{"formula": "C5N4", "sg": "No. 161", "xc": "HSE06+D3", "theoretical E_g (direct) [eV]": 7.680}
{"formula": "kawazulite (Bi2Te2Se)", "case": "-0.75% [1-100] uniaxial strain", "xc": "HSE06+D3", "theoretical E_g (direct) [eV]": 0.664, "E(ε) − E(0) [meV/atom]": 0.327, "uniaxial stress (+ tensile, − compressive) [GPa]": -0.413, "observed": "unstrained Bi2Te2Se (tetradymite, rhombohedral, R-3m): band gap 0.26 eV (powder, 300 K, diffuse reflectance FT-IR)"}
{"formula": "AsH4Br", "sg": "No. 129", "case": "cell parameters taken from PH4Br", "xc": "EV93", "theoretical E_g (direct) [eV]": 4.439}
{"formula": "ordered Al0.25Ga0.75N", "sg": "No. 38", "xc": "r2SCAN meta-GGA", "theoretical E_g (direct) [eV]": 2.692, "observed": "Al0.25Ga0.75N (alloy, P63mc): band gap 3.95 eV (film, 106 nm, 300 K, spectroscopic ellipsometry)"}
{"formula": "SnHgCuAgTe4", "sg": "No. 82", "case": "+3% strain along the [100] axis, no transverse cell relaxation", "xc": "PBEsol0", "remark": "doubtful: the run may have ended in a false, metastable or unconverged electronic or spin state", "theoretical E_g (direct) [eV]": 0.265}
{"formula": "perovskite potassium tantalate", "xc": "HSE06 hybrid DFT", "theoretical E_g (direct) [eV]": 4.236, "Voigt–Reuss–Hill shear modulus [GPa]": 136.9, "Young's modulus E in the Hill approximation [GPa]": 338.1, "c11 [GPa]": 466.2, "c12 [GPa]": 85.14, "c44 [GPa]": 109.5, "observed": "smallest direct gap 4.15 eV (295 K, spectroscopic ellipsometry), shear modulus 124 GPa, Young's modulus 316 GPa, C11 393.6 GPa, C12 103 GPa (cubic, single crystal, 298 K), C44 109 GPa (cubic, single crystal, 298 K)"}
{"formula": "carbon diselenide", "sg": "No. 205", "case": "2 GPa", "xc": "HSEsol", "theoretical E_g (direct) [eV]": 2.872, "directionally averaged hole effective mass (harmonic mean) [mₑ]": 0.788}
{"formula": "ordered Hf0.75Zr0.25S2", "sg": "No. 166", "xc": "HSE06+D3(BJ)", "theoretical E_g (direct) [eV]": 1.649}
{"formula": "Cr2GaNaO8", "sg": "No. 12", "case": "biaxially strained by +3.6% in the (100) plane", "xc": "r2SCAN meta-GGA", "theoretical E_g (direct) [eV]": 2.284}
{"formula": "Si2H8N2", "sg": "No. 14", "case": "2 GPa", "xc": "TASK", "theoretical E_g (direct) [eV]": 4.354}
{"formula": "PbSn4MgSe6", "sg": "P2/m", "xc": "LAK", "remark": "doubtful: the gap is so narrow that the bands may be crossed or inverted", "theoretical E_g (direct) [eV]": 0.089}
{"formula": "Ti4Sn3SrO12", "sg": "No. 38", "case": "4 GPa", "xc": "HSE06 hybrid DFT", "theoretical E_g (direct) [eV]": 2.090}
{"formula": "Zn6SSe2Te3", "sg": "No. 25", "xc": "HSE06 hybrid DFT", "theoretical E_g (direct) [eV]": 2.007}
{"formula": "SnSe", "sg": "P63mc", "xc": "TM", "theoretical E_g (direct) [eV]": 0.607, "observed": "SnSe (orthorhombic (GeS-type, Pnma)): smallest direct gap 1.07 eV (single crystal, 20 K, photoreflectance)"}
{"formula": "CuGe2P3", "sg": "No. 9", "case": "1 GPa", "xc": "HSE06 hybrid DFT", "theoretical E_g (direct) [eV]": 1.184, "observed": "CuGe2P3 (E1, F-43m) at ambient pressure: optical gap 0.9 eV (powder, 300 K, diffuse reflection)"}
{"formula": "C3H6MoN2O6", "sg": "No. 11", "case": "1.5 GPa", "xc": "GW (G0W0@r2SCAN)", "theoretical E_g (direct) [eV]": 5.458}